crystal & space group & system & measured & theory & remark & result \\
\hline
ordered Sn$_{0.125}$Si$_{0.875}$ & Cm, #8 & on the lattice of GeSi7 & - & PBE+SOC & doubtful: the gap is so narrow that the bands may be crossed or inverted & calculated E$_g$^dir 0.400 eV \\
SnGeSSe$_3$ & P3m1, #156 & -1% uniaxial strain along [1-100] & - & PET-MAD-S 1.6+D3(BJ) (machine-learned potential) & - & elastic strain energy 0.497 meV per atom; uniaxial stress σ (positive in tension) -0.778 GPa \\
CoMg2 & P-3m1 & - & - & DFT-PBE & - & ρ$_{calc}$ 3.476 g cm⁻³; mean nearest-neighbour distance 2.657 angstrom; lattice parameter a 2.946 angstrom; c 6.837 angstrom; avg. NN distance at the Mg site (3 neighbors) 2.657 angstrom \\
Mn$_5$Si$_3$ & P6$_3$/mcm, #193 & -1% uniaxial strain along [11-20] & - & RPBE & - & electronic density of states near the Fermi level (within about 0.4 eV) 1.149 states/eV per atom \\
WMoSe$_3$Te & P3m1, #156 & -2.25% uniaxial strain along [11-20] & - & rev-vdW-DF2 & - & volume per atom 21 Å3/atom \\
beta-LaSc$_3$B$_4$O$_{12}$ & - & - & LaSc3B4O12 (Cc): volume 11.10 Å³/atom (diffraction) & SevenNet-l3i5 (machine-learned potential) & - & volume per atom 11 Å3/atom \\
Si$_2$GeO$_6$ & C2, #5 & -1.5% biaxial strain in the (001) plane & - & PET-MAD-S 1.6 (machine-learned potential) & - & volume per atom 13 Å3/atom \\
RuRhAl & I4mm, #107 & - & - & DFT-PBE & - & volume per atom 14 Å3/atom \\